Within HSE06 hybrid DFT, scheelite-type strontium tungstate (-3.6% biaxial strain in the (110) plane, other dimensions held) is found to have a computed band gap of 6.0 eV.

CaNi2Al (P4/mmm) was studied in HSE06 hybrid DFT (remark: doubtful), where its avg. Fermi velocity vF equals 4.606 10⁵ m/s.

Within CHGNet 0.3.0 (machine-learned potential), cesium hexafluororhenate(IV) (#164) (+1.5% biaxial strain in the (0001) plane, other dimensions held) is found to have a strain energy per atom of 1.113 meV/atom and a half-trace of the in-plane stress tensor (compression negative) of 0.578 GPa.

Zr₂Ru₃PdSi₂Ge (#38) was studied in HSE06 hybrid DFT, where its volume equals 15 Å^3/atom.

As measured, C7H5ClO2 (P21) has a volume of 11.10 Å³/atom (298 K, diffraction). Within rVV10, C₇H₅ClO₂ (#4) (remark: doubtful: the cell isn't fully relaxed) is found to have a volume of 10 Å^3/atom.

Within DFT (PBEsol), Pt₃AgZn₂ (#123) is found to have a lowest Γ-point phonon frequency excluding acoustic modes (imaginary reported as negative) of 59.87 cm-1, a reflectance at 589 nm of 56.91 %, a real part of the complex refractive index at 589 nm of 2.652, an imaginary part of the refractive index at 589 nm of 3.358 and an imaginary part of the refractive index at 193 nm of 1.649.

ordered Al₀.₅Ga₀.₅Te (#129) (-1% biaxial strain in the (001) plane) was studied in v2-sregTM (remark: doubtful: the k-mesh, or the interpolation on it, may be too coarse), where its average DOS within approximately ±0.2 eV of the Fermi level equals 0.443 states/eV per atom.

Within r2SCAN meta-GGA, Ca₂IrGaO₆ (#12) (+1.5% biaxial strain in the (010) plane, other dimensions held) is found to have an average DOS within approximately ±0.2 eV of the Fermi level of 0.384 states/eV per atom, a spin polarization near the Fermi level of -98.42 %, a maximum atom-resolved spin moment of 1.116 Bohr magnetons, a strain energy per atom of 6.447 meV/atom and a half-trace of the in-plane stress tensor (compression negative) of 6.219 GPa.